Computed values

rock-salt ZnTe (Fm-3m); PW91; density of states within about 0.2 eV of the Fermi energy: 0.487 states/eV per atom; mean Fermi velocity ⟨v_F⟩: 6.585 10⁵ m/s
Al2AsSb (P4/mmm), at 1 GPa; PET-OMAD-S (machine-learned potential); average volume per atom: 20.3 Å³/atom
AgCuAl₂ (P6̄m2, No. 187), -0.5% biaxial strain in the (0001) plane; EAM (force field) (remark: doubtful: it relaxed to a cell whose proportions differ from the given one's by over 8%; without LO-TO splitting); top zone-centre optical mode: 273 cm-1
FeNiB₂ (Pmn2₁, No. 31), -1.2% biaxial strain in the (001) plane; PBE; strain energy per atom: 3.411 meV per atom; mean biaxial stress (tension positive): -5.850 GPa
GeSSe, atomically thin sheet, -0.8% biaxial strain in its plane; r2SCAN (remark: doubtful); CBM depth below vacuum: 5.51 eV
InCu3O2 (Pmma); MACE-MPA-0 (machine-learned potential); average volume per atom: 15.5 Å³/atom
Ba₃ZrTi₂O₉ (Cmmm, No. 65); PBE; E_f: -3.15 eV atom⁻¹
PbGeP₂ (P3m1, No. 156), -1.2% biaxial strain in the (0001) plane; PBE0; theoretical minimum direct band gap: 1.762 eV
Ru₂Co₅Ni (P4/mmm, No. 123); PBEsol; density of states within about 0.2 eV of the Fermi energy: 1.330 states/eV per atom; spin polarisation in the vicinity of the Fermi level: -28.78 %; largest local spin magnetic moment μ_spin: 1.605 Bohr magnetons
Cd₄SbB₃O₁₀ (Cm, No. 8); HSE06@PBE; theoretical minimum direct band gap: 4.047 eV
FePtPdNi (Pmmm, No. 47); MACE-MPA-0 (machine-learned potential); Hill-averaged shear modulus G_H: 83.23 GPa; VRH-averaged elastic modulus E: 218.3 GPa; ν (Hill average): 0.312; longitudinal wave velocity of the polycrystalline aggregate: 4.912 km/s; polycrystalline shear wave velocity: 2.570 km/s; Debye temperature (elastic): 357.6 K
W₂CTa (R3̄m, No. 166); PET-OMAD-S (machine-learned potential); E_f: 0.02 eV atom⁻¹
CuScO₂ (copper scandium oxide) (P6₃/mmc, No. 194), on the lattice of CuGaO2; PBEsol; theoretical minimum direct band gap: 1.990 eV; vs lab value: unstrained CuScO2 (3-layer polytype, R-3m): optical gap = 3.88 eV (powder, UV-vis absorption spectra)
In₂GaAlO₄ (P3̄1m, No. 162), -1.5% biaxial strain in the (0001) plane; PBE; relative change in the (0001) interplanar spacing: 0.323 %
rocksalt scandium nitride (Fm3̄m, No. 225); HSE06; theoretical minimum direct band gap: 1.981 eV; vs lab value: smallest direct gap = 2.1 eV (rock-salt)
Mn₂NiAuSb₂ (R3m, No. 160); PET-OMat-S (machine-learned potential); min. optical phonon freq. at Γ (imag. as negative): 54.92 cm-1